Simulation summary

Task: estimate the PET-OMat-S (machine-learned potential) result for rhombohedral Mn2NiAuSb2 in No. 160.
Answer: isotropic shear modulus μ (Hill approximation) 28.60 GPa, E_Hill 77.49 GPa, stiffness matrix element C11 124.9 GPa, stiffness matrix element C12 69.20 GPa, stiffness matrix element C13 67.45 GPa and stiffness matrix element C33 141.9 GPa

Q: What does WC give for NbWAl6 in P4/mmm (at 16 GPa)?
A: The density of states N(E) averaged over approximately E_F ± 0.2 eV is 0.412 states/eV per atom.

Q: What does PET-OMAD-S (machine-learned potential) give for GaInP2 in P3m1?
A: The E_form is -0.27 eV atom⁻¹.

Task: estimate the r2SCAN result for alpha-bismuth oxide in No. 14 (-3% equibiaxial strain in (010)).
Answer: hole eff. mass (directional harmonic avg.) 1.185 mₑ, elastic strain energy 13.86 meV per atom and mean in-plane stress σ_∥ (positive = tensile) -4.371 GPa

Task: estimate the PET-OMAD-S (machine-learned potential) result for rhombohedral Zr3Mo3Si2 in No. 155 (+1% equibiaxial strain in (0001)).
Answer: elastic strain energy 2.899 meV per atom and mean in-plane stress σ_∥ (positive = tensile) 2.779 GPa

Task: estimate the r2SCAN+rVV10 result for orthorhombic TiPtSi in No. 62 (remark: without LO-TO splitting).
Answer: highest phonon wavenumber at q = 0 (without LO–TO splitting) 455 cm^-1

Task: estimate the PBEsol result for tetragonal MnCo7 in No. 123 (-1.2% equibiaxial strain in (001)).
Answer: out-of-plane strain ε_⊥ for the (001) orientation 1.240 %

Task: estimate the rev-vdW-DF2 result for orthorhombic GeSiCSn in No. 25.
Answer: density of states N(E) averaged over approximately E_F ± 0.2 eV 0.259 states/eV per atom and average Fermi velocity 8.726 10⁵ m/s

Task: estimate the PET-OMat-S (machine-learned potential) result for orthorhombic GeSi4C in No. 44.
Answer: frequency of the lowest Γ-point optical mode (negative values denote imaginary frequencies) 119.2 cm^-1

Measurements on unstrained ZnSe0.5Te0.5 (alloy, F-43m) find a band gap of 2.3 eV.
Q: What does HSE06@PBE give for trigonal ordered ZnSe0.5Te0.5 in No. 156 (uniaxial ε_[0001] = +3%, ε_⊥ = 0)?
A: The theoretical minimum direct energy gap is 1.069 eV.

Task: estimate the MACE-MPA-0 (machine-learned potential) result for rhombohedral ordered Sn0.5Ge0.5 in No. 160 (+2% equibiaxial strain in (0001)).
Answer: average volume per atom 30.2 Å^3/atom

Task: estimate the PBE result for cubic LaZn in No. 221 (fixed YZn cell).
Answer: Debye characteristic temperature from elastic data 235.8 K

Task: estimate the PBEsol result for trigonal ordered Mg0.5Zn0.5Se in No. 156 (uniaxially strained by +1.5% along [0001]).
Answer: average volume per atom 24.4 Å^3/atom

Q: What does LAK give for hexagonal Hf5ZrN6 in No. 187?
A: The theoretical energy band gap is 0.00 eV.

Q: What does r2SCAN+rVV10 give for monoclinic InTaCl8 in No. 3 (remark: doubtful)?
A: The hole eff. mass (directional harmonic avg.) is 3.545 mₑ.

Q: What does HSE06 give for tetragonal SrSnTi2O6 in No. 123 (at p = 8 GPa)?
A: The theoretical energy band gap is 2.47 eV.

Task: estimate the HSE06@PBE result for a two-dimensional structure of AgBiCl4 (uniaxial Δa/a_0 = +1%, with a the shortest lattice vector).
Answer: theoretical minimum direct energy gap 3.080 eV

Task: estimate the PBEsol result for tetragonal Sr3Zr2RuO9 in No. 123.
Answer: density of states N(E) averaged over approximately E_F ± 0.4 eV 0.224 states/eV per atom, spin polarization P close to the Fermi level -10.66 % and largest local magnetic moment (spin contribution) 0.976 μB

Task: estimate the optB86b-vdW result for Mo8N5 in Cmmm (remark: doubtful: it includes the strain energy of another functional's geometry).
Answer: E_form -0.44 eV atom⁻¹

Task: estimate the PBEsol result for vacancy-ordered double perovskite Rb2SnBr6 in Fm-3m.
Answer: average volume per atom 33.3 Å^3/atom

Experimentally, LiAuSn (P63/mmc) has a = 4.671, c = 6.037 Å (X-ray diffraction).
Q: What does PBE give for hexagonal LiAuSn in No. 194?
A: The cell length a is 4.743 Å, the lattice parameter c is 6.143 Å, the density is 8.952 g/cm3 and the average distance from each atom to its closest neighbor is 2.850 Å.

Q: What does r2SCAN give for antiperovskite Co3SnC (+1.2% equibiaxial strain in (001))?
A: The magnetization M is 0.59 μB/atom.

Q: What does r2SCAN give for TiMoRu3Ni3 in P4mm?
A: The E_form is -0.18 eV atom⁻¹.

Task: estimate the PBEsol result for tetragonal InAgSe in No. 123 (at p = 15 GPa).
Answer: average volume per atom 21.6 Å^3/atom